DFT results

Within GGA-PBEsol, IrRu4V5 [P4/mmm, #123] is found to have a density of states within about 0.2 eV of the Fermi level of 1.381 states/eV per atom.
Within HSE, MgPdCs2Br6 [I4/mmm, #139] is found to have a calculated band gap of 2.12 eV.
Within GGA-PBEsol, Co3Rh2 [I4/mmm, #139] (at 2 GPa) is found to have a density of states within about 0.2 eV of the Fermi level of 1.330 states/eV per atom, a spin polarisation near the Fermi level of -21.16 %, a largest spin moment on one atom of 1.644 μB, a magnetocrystalline anisotropy (positive for an easy axis) of -0.080 meV/atom, a magnetocrystalline anisotropy per volume (positive for an easy axis) of -1.102 MJ/m³ and an orbital moment of the most magnetic element of 0.065 μB.
NbHf2YO8 [I-4m2, #119] was studied in BLYP (remark: doubtful), where its hole mass (harmonic mean over directions) equals 8.617 m_e.
When unstrained SnSrO3 (perovskite, Pnma) is measured, the density is 6.434 g/cm³ (from unit-cell volume). SnSrO3 [Imma, #74] (-1% biaxial strain in the (100) plane) was studied in HSE, where its lattice constant a equals 5.757 Å, its lattice constant b equals 7.970 Å, its lattice constant c equals 5.699 Å, its density equals 6.460 g/cm³, its mean distance to the nearest neighbour equals 2.130 Å and its shortest distance from O to its first shell of neighbours equals 2.037 Å.
Nb4Hf [C2/m, #12] was studied in HSE, where its calculated band gap equals 0.00 eV.
Sc2C [P-3m1, #164] (-1.5% biaxial strain in the (0001) plane) was studied in OFR2, where its density of states within about 0.2 eV of the Fermi level equals 0.760 states/eV per atom, its mean Fermi velocity equals 2.166 10⁵ m/s, its energy relative to the unstrained cell equals 7.275 meV/atom and its mean in-plane stress, positive in tension equals -4.057 GPa.
Experiment gives unstrained Si (Cmcm) a band gap of 1.29 eV (powder, optical absorption edge). open-framework Si (Si24) [Cmcm, #63] (+1.6% uniaxial strain along [001]) was studied in r2SCANh, where its calculated band gap equals 1.15 eV.